Simulation summary

Formula	Symmetry	System	measured	Functional	Result
InCrO₃ (indium chromium oxide)	R3c, #161	-	-	MACE-MPA-0 (machine-learned potential)	polycrystalline shear modulus in the Voigt-Reuss-Hill approximation 78.22 GPa; E_VRH 205.5 GPa; C11 310.5 GPa; C12 159.2 GPa; C13 126.3 GPa; C33 234.3 GPa
rutile HfO₂	P4₂/mnm, #136	-	HfO2 (P21/c): shear modulus 109.2 GPa (powder, sonic resonance at room temperature), Young's modulus 283.6 GPa (powder, sonic resonance at room temperature)	PET-MAD-S 1.6 (machine-learned potential)	polycrystalline shear modulus in the Voigt-Reuss-Hill approximation 108.7 GPa; E_VRH 280.6 GPa; C11 283.5 GPa; C12 192.5 GPa; C13 156.0 GPa; C33 461.2 GPa
half-Heusler LaPtBi	-	-	-	MACE-MPA-0 (machine-learned potential)	polycrystalline shear modulus in the Voigt-Reuss-Hill approximation 31.42 GPa; E_VRH 83.24 GPa; C11 124.9 GPa; C12 56.11 GPa; C44 29.57 GPa; ν (Hill average) 0.325
Cs₃MgCl₅ (cesium magnesium chloride)	I4/mcm, #140	-	-	PBEsol	polycrystalline shear modulus in the Voigt-Reuss-Hill approximation 7.59 GPa; E_VRH 19.12 GPa; C11 19.25 GPa; C12 8.09 GPa; C13 10.85 GPa
Cu3Au-type MnZn₃	-	at the lattice parameters of VZn₃	-	SevenNet-l3i5 (machine-learned potential)	polycrystalline shear modulus in the Voigt-Reuss-Hill approximation 24.29 GPa; E_VRH 67.28 GPa; C11 111.7 GPa; C12 90.31 GPa; C44 41.72 GPa; ν (Hill average) 0.385
MnSnO₃ (manganese tin oxide)	R3c, #161	-	-	rigid-ion Morse (force field)	polycrystalline shear modulus in the Voigt-Reuss-Hill approximation 90.31 GPa; E_VRH 229.4 GPa; ν (Hill average) 0.270; longitudinal wave velocity of the polycrystalline aggregate 6.784 km/s; polycrystalline transverse sound velocity 3.806 km/s; Debye temperature derived from elastic moduli 553.8 K
SnSi₅ (tin silicide)	P3m1, #156	at the lattice parameters of GeSi₅	-	PBE	polycrystalline shear modulus in the Voigt-Reuss-Hill approximation 43.21 GPa; E_VRH 113.8 GPa; C11 159.6 GPa; C12 82.67 GPa; C13 62.20 GPa; C33 196.7 GPa
Hf3GeO8	P2/m	-	-	PBE	polycrystalline shear modulus in the Voigt-Reuss-Hill approximation 102.0 GPa; E_VRH 262.6 GPa; ν (Hill average) 0.287; longitudinal wave velocity of the polycrystalline aggregate 6.367 km/s; polycrystalline transverse sound velocity 3.480 km/s
Mn₃Fe₃Sn₂N₂ (manganese iron tin nitride)	P4̄m2, #115	-	-	PET-OMat-S (machine-learned potential)	polycrystalline shear modulus in the Voigt-Reuss-Hill approximation 47.11 GPa; E_VRH 121.1 GPa; C11 164.1 GPa; C12 61.83 GPa; C13 59.14 GPa; C33 159.8 GPa
cubic InN	-	-	InN (wurtzite, P63mc): Knoop hardness 1140 kgf/mm², or 11.18 GPa	GFN1-xTB (tight binding)	polycrystalline shear modulus in the Voigt-Reuss-Hill approximation 30.68 GPa; E_VRH 81.31 GPa; total energy per atom referenced to the wurtzite (B4) structure -9.43 meV/atom; ν (Hill average) 0.325; Vickers hardness predicted by an empirical model 4.632 GPa; longitudinal wave velocity of the polycrystalline aggregate 4.392 km/s
WMo2N3	P-3m1	-	-	MACE-MPA-0 (machine-learned potential)	polycrystalline shear modulus in the Voigt-Reuss-Hill approximation 216.2 GPa; E_VRH 556.4 GPa; C11 704.6 GPa; C12 324.8 GPa; C13 241.0 GPa; C33 900.5 GPa
Cd₅S₃SeTe	Imm2, #44	-	-	Stillinger-Weber (force field)	polycrystalline shear modulus in the Voigt-Reuss-Hill approximation 32.44 GPa; E_VRH 81.35 GPa
YCrGe₃ (yttrium chromium germanide)	P6₃/mmc, #194	-	-	PET-OMat-S (machine-learned potential)	polycrystalline shear modulus in the Voigt-Reuss-Hill approximation 14.59 GPa; E_VRH 41.89 GPa; C11 136.2 GPa; C12 134.0 GPa; C13 70.54 GPa; C33 161.7 GPa
Cd2SnGeO6	R3	-	-	MACE-MPA-0 (machine-learned potential)	polycrystalline shear modulus in the Voigt-Reuss-Hill approximation 43.37 GPa; E_VRH 117.4 GPa; C11 252.7 GPa; C12 123.2 GPa; C13 75.48 GPa; C33 179.3 GPa
Ba₂Pd₄PSi₃	P4mm, #99	-	-	PET-OMat-S (machine-learned potential)	polycrystalline shear modulus in the Voigt-Reuss-Hill approximation 41.98 GPa; E_VRH 106.5 GPa; C11 135.5 GPa; C12 43.94 GPa; C13 55.07 GPa; C33 111.8 GPa
CdHgZnTe3	Imm2	-	-	PET-OMat-S (machine-learned potential)	polycrystalline shear modulus in the Voigt-Reuss-Hill approximation 15.58 GPa; E_VRH 40.87 GPa